Be4MgTeSe4 (space group P21, no. 4) by DD-RSH-CAM with spin-orbit coupling → computed electronic band gap 4.20 eV
SnCsF5 (space group P4/mmm, no. 123) by G0W0 with spin-orbit coupling → computed electronic band gap 9.69 eV
Ir5Os2Co (space group P4/nmm, no. 129) by r2SCAN meta-GGA → computed electronic band gap 0.00 eV
LiGeN (space group R-3m, no. 166) by HSE06 hybrid DFT → computed electronic band gap 1.93 eV
Nb3MnO6 (space group C2/m, no. 12) by r2SCAN+U → computed electronic band gap 0.14 eV
MnO (space group Cmc21, no. 36) by HSE06 hybrid DFT → computed electronic band gap 1.80 eV [expt.: MnO (Fm-3m): band gap = 3.6 eV]
U2Ba2NaCsO9 (space group P-3m1, no. 164) by r2SCAN meta-GGA → computed electronic band gap 2.19 eV
TiHfO4 (space group P2/c, no. 13) by HSE06 hybrid DFT → computed electronic band gap 4.98 eV [expt.: TiHfO4 (orthorhombic, Pbcn): optical gap = 3.42 eV (film, annealed, indirect allowed transition, XPS Hf:Ti 0.38:0.62, optical absorption)]
PtSiS (space group Pca21, no. 29) by HSE06 hybrid DFT → computed electronic band gap 1.80 eV
NaCrTi2O6 (space group C2/m) by r2SCAN meta-GGA → computed electronic band gap 2.07 eV
Ra2BiTaO6 (space group R3) by HSE06 hybrid DFT → computed electronic band gap 4.93 eV
Tm3LaS6 (space group P21/m, no. 11) by GW (G₀W₀@r2SCAN) (remark: 4f levels left out) → computed electronic band gap 2.31 eV
ZrAgIO6 (space group P312, no. 149) by HSE06+D3 → computed electronic band gap 2.20 eV
HfZnCu2Te4 (space group P-42m, no. 111) by HSEsol → computed electronic band gap 2.10 eV
B3SeS4 (space group P1, no. 1) by HSE06+D3 → computed electronic band gap 2.13 eV
Li2CrO4 (space group Cmcm) by r2SCAN meta-GGA → computed electronic band gap 2.78 eV
CuRbF3 (space group I4/mcm, no. 140) by HSE06 hybrid DFT → computed electronic band gap 4.63 eV
AlTiHf (space group P63/mmc, no. 194) by r2SCAN meta-GGA → computed electronic band gap 0.00 eV
CaSiN2 (space group Pna21, no. 33) by HSE06 hybrid DFT → computed electronic band gap 4.81 eV [expt.: CaSiN2 (orthorhombic, Pbca): optical gap = 4.16 eV (approximate value, diffuse reflection spectrum)]
Na4VO4F (space group P21) by an optimally tuned hybrid → computed electronic band gap 7.50 eV
SrCa2Bi2 (space group Pnma) by r2SCANh → computed electronic band gap 0.99 eV
SmAsTe (space group Pnma, no. 62) by r2SCAN+rVV10 (remark: 4f levels left out) → computed electronic band gap 0.27 eV
HgCaO2 (space group R-3m, no. 166) by r2SCAN+rVV10 → computed electronic band gap 2.82 eV
BiSn2S2Br3 (space group Cmcm) by HSE06 hybrid DFT → computed electronic band gap 1.32 eV